Calculated properties

* orthorhombic Au$_{2}$BiCs$_{4}$P (#38): hybrid DFT (HSE06) calculated electronic band gap 1.6 eV
* KZrPO5 (C2/c), on the lattice of AgZrPO5: DFT-LDA calculated electronic band gap 3.8 eV
* hexagonal MoN$_{2}$ (molybdenum dinitride) (#187), at 10 gigapascals: DFT (r2SCAN) volume strain ε$_{V}$ -2.766 %
* HfTiN2S (I4mm): hybrid DFT (HSE06) unit-cell edge length a 3.872 Å, unit-cell edge length c 12.14 Å, theoretical density 5.224 g/cm³, mean NN distance 2.086 Å, mean nearest-neighbour (NN) distance of sulfur for a coordination number of 2 2.317 Å
* fluorite-type nickel disilicide, under biaxial strain of +2.25% in the (110) plane: rVV10 lowest zone-centre optic mode frequency (negative when imaginary) 261.7 cm⁻¹
* tetragonal CsLiO$_{4}$Os (#82): DFT (r2SCAN) (remark: without LO-TO splitting) maximum zone-center phonon frequency (no LO-TO splitting) 898 cm⁻¹
* tetragonal Au$_{2}$In$_{3}$Sn (#115): DFT (PBEsol) (remark: without LO-TO splitting) maximum zone-center phonon frequency (no LO-TO splitting) 147 cm⁻¹
* cubic Cu$_{4}$MgY (#216): DFT-LDA density of electronic states g(E) within roughly 0.2 eV on either side of the Fermi level 0.454 states/eV per atom
* monoclinic O$_{4}$ScY (#8), (010) biaxial strain, ε$_{∥}$ = +2%, ε$_{⊥}$ = 0: DFT (r2SCAN) E$_{strain}$ 10.75 meV per atom, average in-plane stress (tensile positive) 7.060 GPa
* hexagonal BaHIS (#186): DFT (PBEsol) (remark: doubtful) orientationally averaged effective hole mass (harmonic average) 2.614 m0
* tetragonal Ca$_{2}$LaNbO$_{6}$ (#87): MACE-MPA-0 (machine-learned potential) cell volume per atom 15 A^3/atom
* monoclinic Al$_{3}$GaO$_{6}$ (#7), under uniaxial strain of -1% in the [010] direction: DFT-LDA calculated electronic band gap 4.4 eV [experiment: Al3GaO6 (alloy, R-3c): band gap = 7.88 eV (film, XPS energy-loss onset)]